At the r2SCAN level, Hg5AgLa in P4/mmm, #123 shows a ρ_calc of 11.57 g/cm^3, an E_hull (compound itself excluded from the hull) of 20 meV/atom and a DOS(EF) of 0.72 per eV per atom.

At the HSE06 level, SnSi2Te6 in C2/c, #15 shows a calculated minimum direct band gap of 1.33 eV.

At the r2SCAN level, the (001) surface of Mn3Zn11 in Cmmm shows a surface energy γ of 1.39 J/m2.

At the r2SCAN level, the (31-2) surface of Ag3VO4 in C2/c shows a surface energy γ of 0.49 J/m2.

At the r2SCAN level, Bi2Ba5O2 in P4/mmm, #123 shows a high-frequency dielectric constant ε∞ (r2SCAN) of 8.39.

According to Boltzmann equation in r²SCAN, Al2C in P63/mmc, #194 has a mean relative phonon linewidth at 300 K (r2SCAN) of 1.1 %.

At the r²SCAN+rVV10 level, In2Cu2TeS3 in C2, #5 shows an average volume per atom of 22.9 Å³/atom.

According to r²SCAN+rVV10, AgBiOTe in P4/nmm has a G-modulus of 35 GPa and an elastic modulus of 90 GPa.

At the r2SCAN level, the (0 0 1) face of CuYBaTe3 in Cmcm, #63 shows a surface energy γ of 0.45 J/m2.

According to r2SCAN, SrGe2 (strontium digermanide) in I41/amd, #141 has a blueshift of the highest-frequency Raman-active mode under 1% linear compression of 15.5 cm^-1.

According to G0W0 with spin-orbit coupling, orthorhombic SrSnO3 in Pnma has a calculated band gap Eg of 4.09 eV. When it is measured, the optical gap is 4.06 eV (perovskite).

According to r2SCAN, NiMg4Ca9 in P63/mmc, #194 has an average volume per atom of 32.9 Å³/atom.

At the r2SCAN level, ZrLa4ON4 in R-3m, #166 (spin-restricted) shows a ρ_calc of 7.18 g/cm^3, a crystal binding energy relative to isolated atoms of 6.26 eV/atom and a DOS(EF) of 0.269 per eV per atom.

At the r2SCAN level, NdGeH in Cmcm, #63 shows a ρ_calc of 6.97 g/cm^3, an E_hull (compound itself excluded from the hull) of -81 meV/atom and a DOS(EF) of 0.16 per eV per atom.

At the r2SCAN level, SnCdCu2Te3S in Cm, #8 shows a lattice thermal conductivity κa at 300 K from r2SCAN BTE calculations of 4.38 W/m·K, a lattice contribution to the thermal conductivity along b at 300 K (Boltzmann transport, r2SCAN meta-GGA) of 3.96 W/m·K, a c-axis lattice thermal conductivity at 300 K from the Boltzmann transport equation with r2SCAN of 3.72 W/m·K, a mean free path above which phonons carry half of the heat at 300 K (Boltzmann transport, r²SCAN) of 106.2 nm, an average LTC at 300 K excluding isotope scattering, from r2SCAN Boltzmann transport calculations of 3.95 W/m·K and a 4-phonon to total scattering rate ratio for heat-carrying modes (phonon BTE, r2SCAN, 300 K) of 15.2 %.

According to r2SCAN, TaLuN2 in P63/mmc, #194 has a formation energy of -1.73 eV/atom.

At the HSE06 level, In2ZnCu2S5 in Cm, #8 shows a calculated minimum direct band gap of 1.19 eV, a calculated band gap with SOC of 1.19 eV, a ρ_calc of 4.55 g/cm^3 and an E_hull (compound itself excluded from the hull) of 12 meV/atom.

According to r2SCAN, sillimanite (Al2SiO5) (temperature: 300) has a r2SCAN Boltzmann-transport lattice thermal conductivity κl along the best-conducting direction at 300 K of 28.93 W/m·K, an average LTC at 300 K excluding isotope scattering, from r2SCAN Boltzmann transport calculations of 19.02 W/m·K, a 4-phonon to total scattering rate ratio for heat-carrying modes (phonon BTE, r2SCAN, 300 K) of 7.9 %, a mean free path above which phonons carry half of the heat at 300 K (Boltzmann transport, r²SCAN) of 55.8 nm, a lattice thermal conductivity κa at 300 K from r2SCAN BTE calculations of 13.27 W/m·K and a lattice contribution to the thermal conductivity along b at 300 K (Boltzmann transport, r2SCAN meta-GGA) of 14.16 W/m·K. Experimentally, it has a thermal conductivity of 9.09 W/(m K) (sillimanite, polycrystal, 298 K).

At the r2SCAN level, Mn2Er2C3 in C2/m, #12 (remark: 4f levels left out) shows a calculated band gap Eg of 0.00 eV.

At the r2SCAN level, Sc4GeS2 in Pnma shows a compression modulus of 90 GPa.

At the r²SCAN+rVV10 level, Sc7P3 in P63mc, #186 shows an average interband ε2 from 800 to 2500 nm of 34.8, a mean absorption cross section per unit volume of a small sphere in water at wavelengths from 700 to 1350 nm of 6.5 μm² per μm³ and a mean absorption cross section per unit volume of a small sphere in water at wavelengths from 400 to 700 nm of 20.2 μm² per μm³.

According to HSE06+D3, GaS (gallium monosulfide) in R3m, #160 has a calculated band gap Eg of 2.18 eV. As measured, GaS (3-layer polytype, R3m) has a band gap of 2.53 eV (nanostructure, optical).

At the r2SCAN level, VIrO5 in C2/c, #15 shows a formation energy of -1.59 eV/atom.

According to an independent-particle absorption spectrum (r²SCAN+rVV10, shifted to HSE06's gap), AlIn7P8 in F-43m, #216 has a photon energy at which the absorption coefficient reaches 1 μm⁻¹ of 1.73 eV, a Δn(ω→0) in the IPA of 0.000, a difference in optical absorption threshold between polarizations of 0.00 eV, a n(0) (IPA) of 2.97, an electronic contribution to the relative permittivity at the independent-particle level of 8.83 and a maximum theoretical power conversion efficiency (PCE) of a solar absorber layer 50 nm thick of 10.5 %.

According to r2SCAN, K3YB2O6 in Pnnm, #58 has an average volume per atom of 14.7 Å³/atom.

At the PBEsol+DMFT at 600 K with no U on the anions, paramagnetic, at long wavelengths level, CoDy2BaO5 in Immm, #71 shows a DMFT refractive index n in the long-wavelength limit of 2.181.

At the the bands' velocities (r²SCAN, with PBEsol's spin-orbit correction) level, PtTl2 in I4/mcm shows a plasma energy ħω_p calculated with r2SCAN, including any SOC shift of 4.49 eV.

According to r²SCAN+rVV10, Sn2Zr in Fddd, #70 has a magnetization M of 0.00 Bohr magnetons per atom.

According to r2SCAN, Co7Mo6 mu phase (remark: the magnetic order is undecided) has a magnetization M of 0.89 Bohr magnetons per atom.

According to r²SCAN+U, CoCu2TeO6 in I212121, #24 has a G-modulus of 63 GPa and an elastic modulus of 167 GPa.

At the Meep, on r²SCAN level, Mg3Mn2Co7 in R-3m shows a wire grid polarizer contrast ratio at 365 nm of 22.8 dB and a transmission of the wire grid at 365 nm of 66 %.

At the HSE06 level, CaGe4O9 in C2, #5 shows an aa component of the lattice thermal conductivity tensor at 300 K (phonon Boltzmann equation, DFT-HSE06) of 4.10 W/m·K, a lattice thermal conductivity along the b axis at 300 K from the Boltzmann transport equation with HSE06 of 3.13 W/m·K, a c-axis lattice thermal conductivity at 300 K from the Boltzmann transport equation with HSE06 of 7.75 W/m·K, a thermal-conductivity-weighted median phonon mean free path at 300 K from HSE06 BTE calculations of 23.1 nm, a mean lattice contribution to the thermal conductivity at 300 K with all elements monoisotopic (Boltzmann equation, HSE06) of 4.78 W/m·K and a HSE06-BTE ratio of four-phonon to total scattering for heat-conducting modes at T = 300 K of 5.7 %.